Calculated properties

| formula | symmetry | system | experiment | theory | remark | calculated band-gap energy [eV] |
|---|---|---|---|---|---|---|
| MgC20N2F28 | P-1 | - | - | DD-RSH-CAM | - | 7.76 |
| sulvanite-type Cu3NbS4 | P-43m | - | - | B3LYP | - | 3.05 |
| monoclinic silver(I) carbonate | - | - | band gap = 2.5 eV (monoclinic) | DFT-HSE06 | - | 1.90 |
| thallium(I) molybdate | C2 | - | - | DD-r2SCANH with spin-orbit coupling | - | 4.49 |
| Ca2NbO4 | Pbam | - | - | DFT-HSE06 | - | 1.90 |
| Sc7V8MoO32 | C2 | - | - | DFT-HSE06 | - | 1.14 |
| Ag8Ga7BO16 | C2/m | - | - | DD-r2SCANH with spin-orbit coupling | - | 2.36 |
| CaPr2Te4 | I-42d | - | - | DFT-HSE06 | 4f levels left out | 1.71 |
| Ba2Sr2Bi2S | I4/mmm | - | - | DFT-HSE06 | - | 1.08 |
| chalcopyrite silver thiogallate | I-42d | - | band gap = 2.7 eV (chalcopyrite, 298 K) | DD-r2SCANH with spin-orbit coupling | - | 2.65 |
| LuAP (LuAP) | - | - | - | DFT-HSE06 | - | 7.83 |
| strontium peroxide | I4/mmm | - | - | HSEsol | - | 4.34 |
| AgW23N48 | C2 | - | - | DFT-r2SCAN | - | 0.00 |
| ordered Cd0.25Zn0.75Se | P-43m | - | Cd0.25Zn0.75Se (alloy, F-43m): band gap = 2.46 eV (film, 15 K, photoluminescence) | G0W0 with spin-orbit coupling | - | 2.25 |
| BaMg3GeN4 | P-1 | - | - | DFT-HSE06 | - | 3.69 |
| AgScW2O8 | P2/c | - | - | an optimally tuned hybrid with spin-orbit coupling | - | 3.74 |
| chalcopyrite ZnGeP2 | I-42d | - | band gap = 2.0 eV (single crystal, absorption edge and electroreflectance) | DD-r2SCANH with spin-orbit coupling | - | 1.86 |
| HeCo12Al38 | Cm | spin polarization neglected | - | DFT-r2SCAN | - | 0.00 |
| BiGa7Se20 | Cm | - | - | G0W0 with spin-orbit coupling | - | 1.79 |
| beta-magnesium molybdate | C2/m | - | optical gap = 4.97 eV (the energy at which the edge's Urbach tails converge, from 100 to 500 K, by optical absorption, on a single crystal) | an optimally tuned hybrid with spin-orbit coupling | - | 6.28 |
| ferroelectric LiNbO3 | R3c | - | band gap = 3.95 eV (optical absorption) | G0W0 with spin-orbit coupling | - | 5.33 |
| Sc3SbS | C2/c | - | - | DFT-HSE06 | - | 0.00 |
| NiIn15Sb8P8 | C2 | - | - | r2SCAN+rVV10 | - | 0.00 |
| Zn2SiSe4 | I-4 | - | - | an optimally tuned hybrid with spin-orbit coupling | - | 3.17 |